At the r2SCAN+rVV10 level, Ge5SiC4 (space group Imm2) shows a DOS near EF (about ±0.2 eV) of 0.222 states/eV per atom. According to r2SCAN+rVV10+SOC, CCl3F3Ge (space group #12) has a calculated VBM–CBM gap of 5.19 eV. At the PBEsol+SOC level, ScNbMnFe (space group #131) shows a magnetization M of 0.11 Bohr magnetons per atom. At the PET-OMat-S (machine-learned potential) level, hexagonal WC (space group P-6m2) (+3% uniaxial strain along [11-20], other dimensions held) shows an E_strain of 18.99 meV/atom and a σ (uniaxial, tension positive) of 18.66 GPa. At the optB88-vdW level, skutterudite LaOs4As12 (uniaxial strain ε = -1.6% along [111]) shows a DOS near EF (about ±0.4 eV) of 0.577 states/eV per atom. At the DFT (LDA) level, L12 ScIr3 (P = 2 GPa) shows a DOS near EF (about ±0.2 eV) of 0.980 states/eV per atom, a mean Fermi velocity ⟨vF⟩ of 4.211 10⁵ m/s, a Hill shear modulus of 138.9 GPa, an aggregate Young's modulus Y (VRH) of 360.8 GPa, a stiffness matrix element C11 of 405.8 GPa and a stiffness matrix element C12 of 244.4 GPa. According to LAK, MgPd2Ga (space group #225) has an average volume per atom of 15.7 Å3/atom. According to DFT-PBEsol, Lu3O8 (space group P-62m) has a lowest zone-center optical phonon frequency (negative if imaginary) of -390.2 cm^-1. According to DFT (LDA), BaBiF6 (space group #12) has a DOS near EF (about ±0.2 eV) of 0.442 states/eV per atom. According to DFT-r2SCAN, silver sulfite (space group #14) has a formation energy of -0.83 eV/atom. Experimentally, it has a formation enthalpy of -490.8 kJ/mol, or -0.8478 eV/atom (compiled table of standard values). According to PET-MAD-S 1.6 (machine-learned potential), In7P2AsSb4 (space group #160) has a Hill shear modulus of 22.10 GPa, an aggregate Young's modulus Y (VRH) of 57.68 GPa, a stiffness matrix element C11 of 82.29 GPa, a stiffness matrix element C12 of 33.11 GPa, a stiffness matrix element C13 of 30.02 GPa and a stiffness matrix element C33 of 93.41 GPa. At the r2SCANh level, Ba2TlSbO6 (space group #225) (under biaxial strain of -4.5% in the (001) plane) shows a calculated Eg^dir of 1.549 eV. At the DFT-PBEsol level, Pt6InAl (space group P4/mmm) shows a bulk modulus K of 239 GPa. According to rev-vdW-DF2, HfZrSeTe5 (space group #6) has an average volume per atom of 27.7 Å3/atom. At the DFT-PBEsol level, Ag2SiTe3 (space group #44) shows a Hill shear modulus of 15.07 GPa, an aggregate Young's modulus Y (VRH) of 41.08 GPa, a Poisson's ratio (Hill) of 0.363, a polycrystalline longitudinal sound velocity of 3.454 km s⁻¹, a speed of sound (shear waves, polycrystal) of 1.600 km s⁻¹ and a Debye characteristic temperature from elastic data of 173.7 K. According to PET-MAD-S 1.6 (machine-learned potential), NbAuIn (space group #194) (in the unit cell of NbAuAl) has a stiffness matrix element C44 of 71.03 GPa, a Poisson's ratio (Hill) of 0.334, a polycrystalline longitudinal sound velocity of 4.958 km s⁻¹, a speed of sound (shear waves, polycrystal) of 2.478 km s⁻¹ and a Debye characteristic temperature from elastic data of 323.8 K.